When Rb₂GeClBr₅ in #107 ((001) plane strained biaxially by +2.4%) is calculated with DFT-r2SCAN, the strain energy Es is 1.867 meV per atom and the avg. in-plane stress (+ = tension) is 0.393 GPa.

When pyrochlore scandium disilicate in #227 ([001], [110] shear strain component = +2.25%) is calculated with SCAN (remark: doubtful), the direction-averaged hole mass mh (harmonic mean) is 1.404 mₑ.

We ran DFT-r2SCAN on TaRuAgO₆ in #149 and found that its electronic DOS in a window of about ±0.2 eV centered on the Fermi energy is 0.245 states/eV per atom, its electron spin polarization in an energy window around EF is 90.86 % and its maximum site-projected spin moment is 1.693 μB.

We ran revTPSS on CrMoO₆ in #123 and found that its electronic DOS in a window of about ±0.2 eV centered on the Fermi energy is 0.487 states/eV per atom.

We ran r²SCAN+D3(BJ) on C34H24S2 in C2/c and found that its volume per atom is 9.7 Å³ per atom. When it is measured, the volume is 10.10 Å³/atom (93 K, diffraction).

When CH₄N₂Se in #26 ([100], [001] shear strain component = +1.8%) is calculated with HSE06+D3, the mean distance to the closest neighbouring atom is 1.160 Å, the minimum first-shell distance around H is 1.012 Å and the maximum distance from H to its first-shell neighbors is 1.017 Å.

We ran DFT-PBEsol on FeRhAl₂ in #123 (in the FeCoAl₂ lattice) and found that its isotropic aggregate VP is 7.870 km/s, its shear sound speed (polycrystalline) is 4.421 km/s and its Debye temperature (elastic) is 651.3 K.

We ran DFT-PBEsol on Cs3NaS2 in P-4m2 and found that its E_f is -0.97 eV/atom.

When LiSr₂CuO₄ in #123 (in the LiSr₂AgO₄ lattice) is calculated with PBEsol+DMFT, the largest persistent d-electron local moment in the paramagnet is 0.020 μB and the instantaneous d-shell moment (maximum over sites) is 0.804 μB.

When Ga₄SiC₄ in #186 ((0001) plane strained biaxially by +0.75%) is calculated with TASK, the calculated band gap is 1.40 eV.

When lithium cyanide (LiCN) in #62 is calculated with DFT-PBEsol, the electron effective mass m* is 1.35 mₑ.

When C₄HN₅ in #14 (uniaxially strained by +1% along [100]) is calculated with r²SCAN+D3(BJ), the cell parameter a is 6.041 Å, the cell parameter along the b axis is 10.85 Å, the unit-cell edge length c is 7.510 Å, the density is 1.611 g cm⁻³, the mean distance to the closest neighbouring atom is 1.196 Å and the minimum first-shell distance around H is 1.023 Å. When C4HN5 (P21/c) is measured, a = 6.016, b = 11.217, c = 7.562 Å (single crystal, 200 K, single-crystal X-ray diffraction, on the paper's own axes).

We ran optB88-vdW on AuPd₂In₂ in #107 and found that its electronic DOS in a window of about ±0.2 eV centered on the Fermi energy is 0.389 states/eV per atom.

When n = 2 Ruddlesden–Popper Sr₃Ti₂O₇ ((110) plane strained biaxially by -4.5%) is calculated with DFT-PBEsol, the volume per atom is 12.0 Å³ per atom. In experiments on unstrained Sr3Ti2O7 (I4/mmm), the volume is 12.92 Å³/atom (diffraction).

We ran r²SCAN+rVV10 on NTe in Cmcm (started as Cmcm) and found that its volume per atom is 18.8 Å³ per atom.

We ran DFT-r2SCAN on Mo₅Cr in #12 (uniaxially strained by +0.5% along [010]) and found that its maximum distance from Cr to its first-shell neighbors is 2.673 Å and its average strain perpendicular to the loading direction is -0.122 %.

We ran PET-OMat-S (machine-learned potential) on BaAg2GeSi in I4mm (remark: without LO-TO splitting) and found that its highest phonon wavenumber at q = 0 (without LO–TO splitting) is 282 cm^-1.

We ran PBEsol+DMFT on Fe₂Ru₉Cu in #123 and found that its largest persistent d-electron local moment in the paramagnet is 0.655 μB, its instantaneous d-shell moment (maximum over sites) is 1.993 μB and its quasi-particle mass in units of the bare band mass is 1.401.

We ran rVV10 on C₆H₅FN₂ in #2 (3 GPa) (remark: doubtful) and found that its direction-averaged hole mass mh (harmonic mean) is 4.252 mₑ.

We ran DFT-HSE06 on TiIrCoAl in #216 and found that its electronic DOS in a window of about ±0.2 eV centered on the Fermi energy is 0.198 states/eV per atom, its electron spin polarization in an energy window around EF is 100 % and its maximum site-projected spin moment is 1.573 μB.

We ran DFT-PBEsol on MgMnPd₂ in #166 and found that its electronic DOS in a window of about ±0.4 eV centered on the Fermi energy is 0.485 states/eV per atom and its maximum site-projected spin moment is 3.961 μB.

We ran PBEsol+DMFT on C₁₂H₁₂Br₄CuN₂ in #2 (8 GPa) and found that its calculated band gap is 0.00 eV.

We ran DFT-HSE06 on ordered W₀.₂₅Mo₀.₇₅S₁.₅Se₀.₅ in #44 (2 GPa) and found that its calculated band gap is 1.15 eV.

When SrZnSn₂ in #63 (in the SrAuSn₂ lattice) is calculated with DFT-r2SCAN, the calculated band gap is 0.00 eV.